DFT results

PBE+U run on RbAg7Fe2O6 [C2/m] finished: lattice parameter a = 10.68 angstrom, b = 4.368 angstrom, unit-cell edge length c = 11.46 angstrom, β (conventional cell) = 96.60 °
r2SCAN run on CaMoO2S [P4/mmm] finished: N(E) within ~0.2 eV of E_F = 0.430 states/eV per atom
PET-MAD-S 1.6 (machine-learned potential) run on KMg2Ga [F-43m] finished: volume per atom = 26.0 Å^3/atom
PBE run on Ba2BiVO6 [I4/m] finished: orientationally averaged effective hole mass (harmonic average) = 0.346 m_e
r²SCAN+rVV10 run on Pb2SnZr3O9 [P-3m1] finished: calculated band gap E_g = 2.58 eV
PET-OMAD-S (machine-learned potential) run on Al4As3Sb [R3m], under biaxial strain of +2% in the (0001) plane, other dimensions fixed (remark: without LO-TO splitting) finished: maximum zone-center phonon frequency (no LO-TO splitting) = 349 cm⁻¹
GFN1-xTB (tight binding) run on h-BN [P63/mmc], -3% uniaxial strain along [11-20] finished: energy difference ΔE with respect to the unstrained lattice = 21.04 meV atom⁻¹, uniaxial stress (tension positive) = -24.74 GPa
PBE run on chalcopyrite copper aluminum sulfide, uniaxial strain ∥ [001]: +2% finished: calculated band gap E_g = 1.59 eV [measured: unstrained CuAlS2 (I-42d): band gap 3.5 eV (optical absorption and thermoreflectance)]